Computed values

Formula & Symmetry & System & experimental value & Functional & Remark & Result \\
\hline
Rb2Cu2TiS4 & P42/mcm & - & volume = 22.95 Å³/atom (153 K, diffraction) & r2SCAN+rVV10 & - & volume 22.5 Å³ per atom \\
ThOS & P4/nmm, No. 129 & temperature: 300 & - & Boltzmann equation in PET-MAD, on a structure that the potential relaxed and DFT didn't & - & mean lattice thermal conductivity at 300 K by the Boltzmann equation in a learned potential 9.83 W/(m K); lattice thermal conductivity in its best direction at 300 K by the Boltzmann equation in a learned potential 12.17 W/(m K); lattice thermal conductivity in its worst direction at 300 K by the Boltzmann equation in a learned potential 5.16 W/(m K); ratio of the best direction's lattice thermal conductivity to the worst's at 300 K by the Boltzmann equation in a learned potential 2.36; mean lattice thermal conductivity with one isotope of each element at 300 K by the Boltzmann equation in a learned potential 9.88 W/(m K); mean width of the phonons, as a share of their frequency, at 300 K by the Boltzmann equation in a learned potential 1.0 % \\
Li$_{2}$PdGa & F-43m, No. 216 & wavelength: 633, thickness: 10 & - & PBEsol, for the best-conducting or the mean polarisation & above a zero of ε1 at 4.08 eV that is too damped to count & energy of the lowest plasmon for the best-conducting or the mean polarisation 7.04 eV \\
Cs$_{2}$TlSb$_{3}$O$_{6}$ & C2, No. 5 & - & - & r2SCAN+rVV10 & - & net magnetic moment 0.00 μB per atom \\
HfHg & P4/mmm, No. 123 & - & - & PBEsol & - & net magnetic moment 0.00 μB per atom \\
SrLuPd & P-62m, No. 189 & - & - & r2SCAN & - & width of the hyperbolic range of photon energy 0.00 eV; chroma C* 13; lightness L* 77; redness a* 0.00; yellowness b* 13; least plasma energy over polarisations 2.09 eV \\
Ba$_{2}$Sn$_{2}$TeS$_{3}$ & Pc, No. 7 & - & - & r2SCAN & - & density 4.77 g/cm³; energy above competing phases 16 meV/atom; cohesive energy 4.13 eV/atom \\
Li$_{2}$SnF$_{6}$ & P-31m, No. 162 & - & - & HSE06 & - & net magnetic moment 0.00 μB per atom \\
Ag$_{2}$PbGeS$_{4}$ & Ama2, No. 40 & - & - & HSE06 & - & net magnetic moment 0.00 μB per atom \\
LaC$_{6}$ & R-3m, No. 166 & - & - & r2SCAN & - & formation energy -0.14 eV per atom \\
LaPd$_{2}$Al$_{3}$ & P6/mmm, No. 191 & - & - & r2SCAN & - & plasma energy in r2SCAN 5.57 eV; resistivity at 300 K of a square wire 8 nm wide in r2SCAN 26.7 μΩ cm; phonon-limited resistivity at 77 K by Ziman's formula in r2SCAN 2.52 μΩ cm; rise of the phonon-limited resistivity with temperature at 300 K in r2SCAN 0.36 % per K; Drude lifetime of the electrons at 300 K in r2SCAN 10.1 fs; ratio of the highest to the lowest resistivity by direction 1.13 \\
defect chalcopyrite CdAl$_{2}$Se$_{4}$ & I-4, No. 82 & - & - & r2SCAN with independent particles and rev-vdW-DF2's gap & - & electronic permittivity by independent particles 6.71; spread of the onset of absorption between polarisations 0.11 eV \\
Hg$_{2}$PdF$_{4}$ & Immm, No. 71 & - & - & r2SCAN+rVV10 & without LO-TO splitting & highest zone-center phonon frequency 496 cm⁻¹ \\
CaMgAg$_{4}$ & Cmmm, No. 65 & - & - & r2SCAN & - & volume 20.9 Å³ per atom \\
Tl$_{6}$Si$_{2}$O$_{7}$ & R-3, No. 148 & - & - & r2SCAN & - & density 6.71 g/cm³; cohesive energy 4.44 eV/atom \\
Na2MgTiS4 & P2 & - & - & r2SCAN & - & formation energy -1.54 eV per atom \\